Simulation summary

compound	space group	method	formation enthalpy [eV/atom]	experimental value
B2 NiZr	-	PBE	-0.4	NiZr (Cmcm): formation enthalpy -101 kJ/mol (give or take 0.016, by direct synthesis calorimetry)
Ni$_3$Cu$_3$Sn$_2$	Amm2	PBEsol	-0.1	-